crystal; symmetry; system; functional; remark; highest zone-center phonon [cm-1]; measured
tetragonal copper zinc tin sulfide; P4̄2c; -; DFT-r2SCAN; without LO-TO splitting; 357; Cu2ZnSnS4 (I-4): highest zone-centre phonon 352 cm⁻¹ (single crystal, polarised Raman scattering)
tetragonal Ca₂SrHf₂O₇; I4/mmm; -; DFT-HSE06; without LO-TO splitting; 766; -
orthorhombic Mg₂Cd₃ZnTe₆; C222; -; DFT-PBEsol; without LO-TO splitting; 260; -
hexagonal ordered Ge₀.₅Si₀.₅C; P6̄m2; at 1.5 GPa; r²SCAN+D3(BJ); without LO-TO splitting; 950; -
tetragonal B₂PAs; P4̄m2; at 16 GPa; SOGGA11; without LO-TO splitting; 824; -
1T-tin(IV) selenide; P3̄m1; +4.5% shear strain between [11-20] and [1-100]; r²SCAN+D3(BJ); without LO-TO splitting; 252; -
triclinic sodium tribromide; P1̄; -; DFT-r2SCAN; without LO-TO splitting; 193; -
trigonal ordered In₀.₂₅Al₀.₇₅Sb₀.₂₅As₀.₇₅; P3m1; -; DFT-PBEsol; without LO-TO splitting; 367; -
trigonal RaMgPH; P3m1; -1% biaxial strain in the (0001) plane; DFT-HSE06; without LO-TO splitting; 1035; -
TiTaInC; P63mc; -; DFT-PBEsol; without LO-TO splitting; 665; -
orthorhombic ordered In₀.₂Ga₀.₈As₀.₄Sb₀.₆; Imm2; +2% biaxial strain in the (001) plane; DFT-PBEsol; without LO-TO splitting; 239; -
TiRh5; Cmmm; at 5 GPa; DFT-PBEsol; without LO-TO splitting; 271; -
trigonal Al₂BP₃; P3m1; at 4.5 GPa; DFT-r2SCAN; without LO-TO splitting; 733; -
orthorhombic CaSn₂Se₃; Immm; +2.25% shear strain between [001] and [010]; DFT-PBEsol; without LO-TO splitting; 186; -
SnZn4Se5; I-4m2; -; PET-MAD-S 1.6 (machine-learned potential); without LO-TO splitting; 229; -
orthorhombic YSc₂AlN₄; Pmmm; -; PET-OMAD-S (machine-learned potential); without LO-TO splitting; 648; -
rhombohedral ordered Cd₀.₄Hg₀.₄Zn₀.₂Se; R3m; +1.2% biaxial strain in the (10-10) plane; Stillinger-Weber (force field); without LO-TO splitting; 305; -
orthorhombic GaAl₂As₃; Imm2; -; DFT-r2SCAN; without LO-TO splitting; 362; -
Sn3Ge2Si3; P3m1; at 0.5 GPa; DFT-PBEsol; without LO-TO splitting; 366; -
trigonal Zr₂SnSe₃Te₃; P3m1; -; r²SCAN+rVV10; without LO-TO splitting; 238; -
Sr2HfSe4; Pbam; -; PET-OMat-S (machine-learned potential); without LO-TO splitting; 202; -
Sn4SiGe3; Cm; +1% uniaxial strain along [001], other dimensions held; DFT-r2SCAN; without LO-TO splitting; 354; -
tetragonal Lu₂N; I4₁/amd; -; DFT-PBEsol; without LO-TO splitting; 424; -
tetragonal Ba₂MgF₆; I4/mmm; -; PET-MAD-S 1.6+D3(BJ) (machine-learned potential); without LO-TO splitting; 563; -